FrLiHgTeSe in C2221 / PET-MAD-S 1.6 (machine-learned potential) / atomic volume 33.0 Å^3/atom
TaMoVCrC2 in No. 99, ε_[110] = +1%, uniaxial / GGA-PBEsol (remark: without LO-TO splitting) / highest Γ-point phonon frequency 721 cm⁻¹
Mn2WSi in No. 40 / r²SCAN / atomic volume 12.1 Å^3/atom
MgYAl in No. 194 / r²SCAN / atomic volume 23.5 Å^3/atom
Cd2Zn4S3Se3 in No. 156 / GGA-PBEsol / lowest zone-centre optic mode frequency (negative when imaginary) 27.30 cm⁻¹
VPt3 in No. 221 / MN15-L / electronic density of states near the Fermi level (within about 0.2 eV) 1.010 states/eV per atom / Fermi velocity averaged over the Fermi surface 2.939 10⁵ m/s / spin polarisation of the electronic states near the Fermi level 68.25 % / max. atomic spin moment m_s 2.048 Bohr magnetons [measured: VPt3 (phase not stated): ordered moment = 1 μB (for V, 1.7 K, atomically ordered)]
Cs2SeI4 in I4/mmm, +2.4% biaxial strain in the (001) plane, other dimensions held / r²SCAN / ε_s 6.8
V2Mo3 in No. 166 / GGA-PBEsol (remark: without LO-TO splitting) / highest Γ-point phonon frequency 274 cm⁻¹
ZrAuGa in No. 12 / AM05 / electronic density of states near the Fermi level (within about 0.2 eV) 0.712 states/eV per atom
omega-phase Nb / PET-OMat-S (machine-learned potential) (remark: without LO-TO splitting) / highest Γ-point phonon frequency 187 cm⁻¹
W3Rh in No. 221 / SCAN / formation enthalpy 0.15 eV/atom
CdZnIn4O8 in No. 160 / HSE / atomic volume 13.2 Å^3/atom
CaIrRh in Imma / PBEsol+DMFT / largest screened d-shell local moment in the paramagnetic phase 0.101 Bohr magnetons / max. instantaneous d moment 1.170 Bohr magnetons / mass enhancement factor 1.098
Sc4HfCu in P4/mmm, on the lattice of Sc4HfAg / r²SCAN / electronic density of states near the Fermi level (within about 0.2 eV) 1.098 states/eV per atom / Drude plasma energy ħω_p averaged over directions 2.528 eV / bare in-plane plasma frequency ω_p,ab 2.904 eV / ω_p ∥ c 1.523 eV / (ρλ)_avg over directions 18.12 10⁻¹⁶ Ω m² / ρλ perpendicular to the c-axis 15.12 10⁻¹⁶ Ω m²
TaSi2C3 in No. 156, ε_[0001] = -1%, uniaxial / HSEsol / electronic density of states near the Fermi level (within about 0.2 eV) 0.258 states/eV per atom / strain energy per atom 1.563 meV per atom / uniaxial stress σ (positive in tension) -4.429 GPa
MgMnCo4Au2N2 in I4/mmm / PET-OMat-S (machine-learned potential) (remark: without LO-TO splitting) / highest Γ-point phonon frequency 589 cm⁻¹
Hg2Zn2S3Se in No. 160 / PET-OMAD-S (machine-learned potential) / bulk modulus 62 GPa
ZnNi4AlP in No. 123 / r²SCAN / electronic density of states near the Fermi level (within about 0.2 eV) 0.642 states/eV per atom
PtAgCu2 in No. 225 / r²SCAN / calculated E_g 0.00 eV
L12 Ni3Al / LDA / electronic density of states near the Fermi level (within about 0.2 eV) 1.078 states/eV per atom / Fermi velocity averaged over the Fermi surface 2.187 10⁵ m/s / spin polarisation of the electronic states near the Fermi level -20.48 % / max. atomic spin moment m_s 0.175 Bohr magnetons [measured: ordered moment = 0.075 μB (cubic Cu3Au type (L1_2), for Ni, magnetisation)]
Sr2CaAl in No. 99 / GGA-PBEsol / atomic volume 37.7 Å^3/atom
NaF3 in No. 166 / GGA-PBEsol (remark: without LO-TO splitting) / highest Γ-point phonon frequency 485 cm⁻¹
Ti4N2PSe in No. 187 / HSE / calculated E_g 0.00 eV
ScAlN2 in No. 141, -0.75% (001) biaxial strain / r²SCAN / unit cell dimension a 4.340 Å / cell length c 8.407 Å / calculated density 4.192 g/cm3 / avg. NN distance r_NN 2.038 Å / shortest Al–neighbor distance in the first coordination shell 1.993 Å / d_max from Al to its first coordination shell 2.173 Å